First-principles data

Ga₃PNSb [Imm2, orthorhombic] was studied in PET-OMat-S (machine-learned potential) (remark: without LO-TO splitting), where its highest phonon wavenumber at q = 0 (without LO–TO splitting) equals 416 cm-1.
SnGeSSe₃ [Pm, monoclinic] (under biaxial strain of +1.6% in the (001) plane) was studied in PET-MAD-S 1.6+D3(BJ) (machine-learned potential), where its mean atomic volume equals 24.1 Å³/atom.
MnHg₃OF₆ [P6₃mc, hexagonal] was studied in DFT (r2SCAN), where its net spin moment equals 0.45 μB per atom.
Within PBE+D3, Li₇Cu₂N₃ [R-3m, rhombohedral] is found to have a lowest zone-center optical phonon frequency (negative if imaginary) of -200.7 cm-1.
Within SevenNet-0 (machine-learned potential), Hf₂Ta₃WC₆ [Cm, monoclinic] (ε_biax = +2% in the (001) plane, all other strains zero) is found to have a strain-induced change in total energy of 18.05 meV atom⁻¹ and an average in-plane stress (tensile positive) of 12.03 GPa.
Within DFT (LDA), MgZnO2 [R-3m] (-1.5% biaxial strain in the (0001) plane) is found to have a strain-induced change in total energy of 5.246 meV atom⁻¹ and an average in-plane stress (tensile positive) of -6.133 GPa.
SnGeSe₂ [R-3m, rhombohedral] (+1.2% [11-20] uniaxial strain) was studied in DFT-PBEsol (remark: without LO-TO splitting), where its highest phonon wavenumber at q = 0 (without LO–TO splitting) equals 156 cm-1.
Pb4Sn2Sb2O13 [Imm2] was studied in DFT-PBEsol, where its hole conductivity effective mass (directional harmonic mean) equals 2.952 m_e.
Within DFT-PBEsol, Cd₂SSe [P-4m2, tetragonal] (under biaxial strain of -1.5% in the (001) plane) is found to have a strain-induced change in total energy of 1.976 meV atom⁻¹ and an average in-plane stress (tensile positive) of -0.724 GPa.
A free-standing 2D crystal of Mo₂SeS₃ was studied in HSE06@PBE, where its calculated minimum vertical band gap equals 2.298 eV.
GaBNP [P-6m2] (+0.5% biaxial strain in the (0001) plane) was studied in PBE+D3(BJ), where its lowest zone-center optical phonon frequency (negative if imaginary) equals 25.51 cm-1.
Within DFT-PBEsol, CdZn₅SeTe₅ [P3m1, trigonal] (under biaxial strain of +1.6% in the (11-20) plane) is found to have a mean atomic volume of 28.5 Å³/atom.
ScAlO₃ (scandium aluminate) [R32, rhombohedral] (-1.2% [0001] uniaxial strain) was studied in PET-OMat-S (machine-learned potential), where its mean atomic volume equals 10.3 Å³/atom. Measurements on unstrained ScAlO3 (Pnma) find a volume of 9.30 Å³/atom (283 K, diffraction).
TiSiN₂O [Cc, monoclinic] was studied in DFT (LDA) (remark: doubtful: it includes the strain energy of another functional's geometry), where its ΔEf equals -2.00 eV atom⁻¹.
Pb2SnSe3 [Pmmm] was studied in RPBE, where its electronic density of states near the Fermi level (within about 0.4 eV) equals 0.378 states/eV per atom.
Na₃LiNb₄O₁₂ [C2, monoclinic] (under biaxial strain of -1.5% in the (001) plane) was studied in HSE06@PBE, where its calculated minimum vertical band gap equals 5.904 eV.
Within DFT-PBE, Ba₂Ti₂Fe₂As₄O [I4/mmm, tetragonal] (under biaxial strain of +3.6% in the (001) plane) (remark: doubtful) is found to have an εzz (z normal to the (001) plane) of -3.701 %.
Ag₃AsSe₃ [R3c, rhombohedral] (under biaxial strain of -3% in the (0001) plane) was studied in DFT-PBE, where its mean atomic volume equals 25.0 Å³/atom. When unstrained Ag3AsSe3 (R3c) is measured, the volume is 23.06 Å³/atom (diffraction).
Within DFT (r2SCAN), Pb₂SeTe [P4mm, tetragonal] (-1% [001] uniaxial strain) is found to have an average lateral strain of 0.089 %.
Within WC, Nb₂O₅ (niobium pentoxide) [P2/m, monoclinic] (remark: doubtful: it includes the strain energy of another functional's geometry) is found to have a ΔEf of -2.72 eV atom⁻¹. Experimentally, Nb2O5 (P2/m) has a formation enthalpy of -454 kcal/mol, or -2.812 eV/atom (high-temperature form, 298 K).
Within DFT-PBE, Sc₄AlN₅ [R-3m, rhombohedral] (under biaxial strain of +1% in the (0001) plane) is found to have a calculated bandgap energy of 0.15 eV.
Fe3CoPtNi [P4mm] (-1% biaxial strain in the (001) plane) was studied in SevenNet-l3i5 (machine-learned potential), where its strain-induced change in total energy equals 1.387 meV atom⁻¹ and its average in-plane stress (tensile positive) equals -1.978 GPa.
NaNbO3 [R3m] (-0.75% biaxial strain in the (0001) plane) was studied in DFT-PBE (remark: doubtful), where its mean distance to the closest neighbouring atom equals 2.022 Å and its shortest O–neighbor distance in the first coordination shell equals 1.890 Å.
Within RPBE, ScCo₆InN₂ [P4/mmm, tetragonal] (remark: doubtful: it includes the strain energy of another functional's geometry) is found to have a ΔEf of -0.07 eV atom⁻¹.
Mg6SnS4Te3 [Immm] (+0.5% biaxial strain in the (001) plane) was studied in DFT-PBEsol, where its calculated bandgap energy equals 0.00 eV.
Within WC, Sc₂YGaN₄ [Pmmm, orthorhombic] is found to have a calculated minimum vertical band gap of 0.485 eV.
Within r2SCAN+rVV10, monoclinic indium monoselenide is found to have a mean atomic volume of 26.8 Å³/atom.
PdPtGeSi [Pm] (-1% biaxial strain in the (001) plane) was studied in DFT-PBE, where its calculated bandgap energy equals 0.00 eV.
TbCdAs [P-6m2, hexagonal] was studied in MACE-MPA-0 (machine-learned potential), where its ΔEf equals -0.51 eV atom⁻¹.
GaSi₃ [Fm-3m, cubic] was studied in DFT (LDA), where its ΔEf equals 0.39 eV atom⁻¹.
Al₂TaNbO₈ [Pnc2, orthorhombic] (ε_biax = +1.5% in the (100) plane, all other strains zero) was studied in MACE-MPA-0 (machine-learned potential), where its strain-induced change in total energy equals 6.951 meV atom⁻¹ and its average in-plane stress (tensile positive) equals 6.920 GPa.
MgO (magnesium oxide) was studied in RPBE+D3, where its hole conductivity effective mass (directional harmonic mean) equals 0.942 m_e.